DFT results

Compound; Space group; System; observed; Functional; Remark; Result
intermetallic Ca2ZnNi2; C2/m, No. 12; -; -; LDA; -; N(E) within ~0.4 eV of EF 0.553 states/eV per atom
Hf2S3Se; P-3m1; -; -; MACE-MPA-0+D3(BJ) (machine-learned potential); -; enthalpy of formation -1.6 eV per atom
rubidium potassium sodium bromide RbK2NaBr4; P2/m, No. 10; -1.5% equibiaxial strain in (001); -; HSE03; -; computed minimum direct energy gap 5.114 eV
intermetallic RuPt2AuAl2; P-4m2, No. 115; constrained to the RuPt2CuAl2 lattice; -; PBEsol; -; "N(E) within ~0.2 eV of EF 0.635 states/eV per atom; polarization-averaged intraband plasma energy 3.196 eV; free-carrier plasma energy in the ab plane 3.643 eV; ħω_p,c 2.027 eV; mean ρ0 × λ over crystal directions 19.15 10⁻¹⁶ Ω m²; ρλ perpendicular to the c-axis 14.98 10⁻¹⁶ Ω m²"
intermetallic PtNi4; I4/m, No. 87; -; -; PBEsol; -; net magnetic moment μ 0.6 μB/atom
CuSbF6; R-3; -; -; rVV10; -; "N(E) within ~0.2 eV of EF 0.308 states/eV per atom; DOS spin polarization near EF -76.90 %; largest on-site spin moment 0.183 μB"
Cd2PbZnSe4; I-42m; -; -; PBEsol+U; -; mean atomic volume 29 Å^3/atom
lutetium zirconium sulfide Lu2Zr2S7; Fd-3m, No. 227; -; -; HSE06; -; computed minimum direct energy gap 1.351 eV
barium zinc oxysulfide; P63mc, No. 186; -; BaZnOS (Cmcm): volume = 19.47 Å³/atom (240 K, diffraction); PET-MAD-S 1.6 (machine-learned potential); -; mean atomic volume 21 Å^3/atom
sodium iridium selenide NaIrSe2; R-3m, No. 166; -; -; PBEsol; doubtful; ε(0) 16
mercury zinc indium oxide HgZn2In2O6; R3m, No. 160; -; -; r²SCAN+D3(BJ)-ATM; doubtful: it includes the strain energy of another functional's geometry; enthalpy of formation -1.4 eV per atom
Li2Ga2SeSTe2; P1; -; -; DD-RSH-CAM; -; computed bandgap 3.3 eV